Computed values

formula	symmetry	measured	method	remark	theoretical VBM–CBM gap [eV]
CaTe3O8	C2/c	-	DFT-HSE06	-	3.90
CdSc2O4	Fd-3m	-	r²SCAN+rVV10	-	3.43
Ta<sub>3</sub>C	R-3m	-	DFT-r2SCAN	-	0.00
InSbSe	Pnma	-	rev-vdW-DF2	-	0.56
famatinite Cu<sub>3</sub>SbS<sub>4</sub>	-	band gap 0.74 eV (famatinite, 298 K)	DFT-HSE06	-	0.43
Pd3Pt4	P63/m	-	DFT-r2SCAN	-	0.00
BaBi3Fe3TiO12	P1	-	DFT-HSE06	-	3.35
spinel Dy<sub>2</sub>CdS<sub>4</sub>	-	band gap 2.5 eV (spinel)	r²SCAN+rVV10	4f levels left out	1.47
BaAg<sub>2</sub>O<sub>2</sub>	I4<sub>1</sub>/amd	-	an optimally tuned hybrid with spin-orbit coupling	-	3.18
Tl<sub>8</sub>HfTi<sub>7</sub>W<sub>8</sub>O<sub>40</sub>F<sub>8</sub>	Cm	-	r²SCANh	-	4.20
ScSbTe<sub>3</sub>	P2<sub>1</sub>/m	-	DD-RSH-CAM with spin-orbit coupling	-	0.78
RbSc<sub>3</sub>Se<sub>4</sub>	P6<sub>3</sub>/mmc	-	r²SCAN+rVV10	-	0.00
RuCuGa2	Fm-3m	-	DFT-r2SCAN	-	0.00
ScCuGe	Pnma	-	DFT-r2SCAN	-	0.00
LiY<sub>3</sub>Ga<sub>2</sub>	P4/mmm	-	DFT-r2SCAN	-	0.00
FeCoPt<sub>2</sub>	P4/mmm	-	DFT-r2SCAN	-	0.00
Ag<sub>2</sub>InGaSe<sub>4</sub>	I-4	AgGa0.5In0.5Se2 (alloy, I-42d): band gap 1.4 eV (optical transmission edge)	DD-r²SCANH with spin-orbit coupling	-	1.26
TiGe<sub>2</sub>	P6<sub>2</sub>22	TiGe2 (Fddd): band gap 0 eV (metallic, no gap)	DFT-r2SCAN	-	0.00
Sr<sub>16</sub>ScRh<sub>7</sub>Ta<sub>8</sub>O<sub>48</sub>	I4/m	-	r²SCANh	-	2.62
Zr<sub>7</sub>IrO<sub>16</sub>	P1	-	DFT-HSE06	-	2.02
InAl<sub>3</sub>N<sub>4</sub>	Cm	-	DFT-HSE06	-	3.50
BaCa3Pb2O8	Pm	-	DD-r²SCANH with spin-orbit coupling	-	3.47
Rb<sub>3</sub>(CO<sub>3</sub>)F	R-3c	-	DFT-HSE06	-	5.39
PbGe<sub>3</sub>Te<sub>4</sub>	Pm-3m	-	DFT-HSE06	-	0.08